DFT results

Task: estimate the r2SCAN+rVV10 result for Bi7AsTe4 in #156 (on the lattice of Bi7AsSe4).
Answer: density of states within about 0.4 eV of the Fermi level 0.379 states/eV per atom

Task: estimate the DFT (PBEsol) result for ordered Ga1.5Al0.5O3 in #8 (-1.5% biaxial strain in the (001) plane, other dimensions held).
Answer: mean electron effective mass 0.28 electron masses

Task: estimate the SevenNet-l3i5 (machine-learned potential) result for Zr3GeO8 in Immm.
Answer: volume 12 Å³ per atom
When Zr3GeO8 (I-42m) is measured, the volume is 10.91 Å³/atom (diffraction).

Task: estimate the DFT (PBE) result for MnCdO2 in #160 (on the lattice of CdZnO2).
Answer: density of states within about 0.2 eV of the Fermi level 0.177 states/eV per atom, mean Fermi velocity 2.501 10⁵ m/s, spin polarisation near the Fermi level 63.95 % and largest spin moment on one atom 4.269 μB

Task: estimate the DFT (r2SCAN) result for Al4Cu3 in #12.
Answer: calculated band gap 0.0 eV

Q: What does DFT (PBE) give for InSc2N3 in #71 (-1.2% uniaxial strain along [100])?
A: The static dielectric constant is 49.

Task: estimate the DFT (PBEsol) result for 3C-carborundum in #216.
Answer: mean electron effective mass 0.29 electron masses
When SiC (F-43m) is measured, the electron mass is 0.31 m_e (zincblende).

Task: estimate the HSE06@PBE result for SnZrBa2O6 in #225 (at 2 GPa).
Answer: calculated smallest direct gap 6.279 eV
Experiment gives BaZr0.5Sn0.5O3 (alloy, Pm-3m) at ambient pressure a band gap of 4.2 eV (UV-vis diffuse reflectance at room temperature).

Task: estimate the DFT (PBE) result for Ga3As2Sb in P3m1.
Answer: bulk modulus 55 GPa

Q: What does DFT (r2SCAN) give for NbBGe2 in #156 (on the lattice of VBGe2)?
A: The lowest optical phonon at the zone centre (negative if imaginary) is 144.9 cm⁻¹.

Task: estimate the PBE+D3(BJ) result for CuSbF2Br2 in Pmn21.
Answer: mean electron effective mass 0.66 electron masses

Task: estimate the DFT (PBE) result for InB2AlN4 in #156.
Answer: volume 9 Å³ per atom

Q: What does DFT (PBE) give for ordered Cd0.5Zn0.5S in #115 (-4.5% uniaxial strain along [100])?
A: The energy relative to the unstrained cell is 10.53 meV/atom and the uniaxial stress, positive in tension is -3.160 GPa.

Q: What does DFT (r2SCAN) give for NbSr2ScO6 in #123 (remark: doubtful)?
A: The mean electron effective mass is 0.46 electron masses.

Task: estimate the PBE+D3(BJ) result for Hf2ZrSe6 in P-3m1 (+1.6% biaxial strain in the (0001) plane) (remark: without LO-TO splitting).
Answer: highest zone-center phonon frequency 252 cm⁻¹

Task: estimate the DFT (PBE) result for α-trilithium antimonide (at 3 GPa).
Answer: volume 18 Å³ per atom
In the lab, Li3Sb (P63/mmc) at ambient pressure shows a volume of 19.88 Å³/atom (diffraction).

Q: What does DFT (PBEsol) give for ordered AlAs0.875Sb0.125 in #6?
A: The volume is 24 Å³ per atom.

Task: estimate the DFT-LDA result for Ga2NAs in #8.
Answer: density of states within about 0.4 eV of the Fermi level 0.073 states/eV per atom

Q: What does DFT (r2SCAN) give for SnGeSi2O8 in #150 (P321 order with 100% unlike pairs) (remark: doubtful: it includes the strain energy of another functional's geometry)?
A: The energy relative to the P3 order is -0.023 meV/atom.

Q: What does optB88-vdW give for HfSi2N4 in #9 (at 2 GPa)?
A: The calculated smallest direct gap is 2.135 eV.

Task: estimate the rigid-ion Morse (force field) result for Zr2GeSiO8 in #82 (-2.4% uniaxial strain along [001]).
Answer: volume 10 Å³ per atom

Task: estimate the DFT (PBE) result for Al3PN2 in #36 (-4.5% uniaxial strain along [001], other dimensions held).
Answer: mean distance to the nearest neighbour 1.966 Å, shortest distance from N to its first shell of neighbours 1.884 Å and longest distance from N to its first shell of neighbours 1.938 Å

Q: What does DFT (PBEsol) give for NbTiGe2Si2 in #22 (+2% uniaxial strain along [010], other dimensions held)?
A: The calculated band gap is 0.0 eV.

Q: What does WC give for ferroelectric LiNbO3 in R3c (+2.4% uniaxial strain along [0001])?
A: The hole mass (harmonic mean over directions) is 1.803 m_e, the energy relative to the unstrained cell is 3.659 meV/atom and the uniaxial stress, positive in tension is 4.615 GPa.